Simulation summary

At the HISS level, cubic VMnAl2 [F-43m] shows a volume of 12.3 Å^3/atom.
At the DFT-LDA level, monoclinic antimony trioxide [P2_1/c] shows a volume of 15.1 Å^3/atom. As measured, Sb2O3 (Fd-3m) has a volume of 17.10 Å³/atom (diffraction).
According to PET-MAD-S 1.6 (machine-learned potential), monoclinic ordered MgZr0.5Ti0.5N2 [P2/m] has a volume of 10.7 Å^3/atom.
At the HSE06+D3(BJ) level, InAl2GaTeSe3 [Cm] shows a volume of 26.3 Å^3/atom.
According to TM, CaZrN2 [R-3m] has a volume of 13.3 Å^3/atom.
According to PET-OMAD-S (machine-learned potential), HfRuIrIn [F-43m] has a volume of 16.4 Å^3/atom.
At the DFT-LDA level, c-boron nitride (+1.2% uniaxial strain parallel to [111]) shows a volume of 5.8 Å^3/atom. When unstrained BN (F-43m) is measured, the volume is 5.91 Å³/atom (diffraction).
At the r2SCAN meta-GGA level, trigonal TiMoSi3C5 [P3m1] shows a volume of 11.4 Å^3/atom.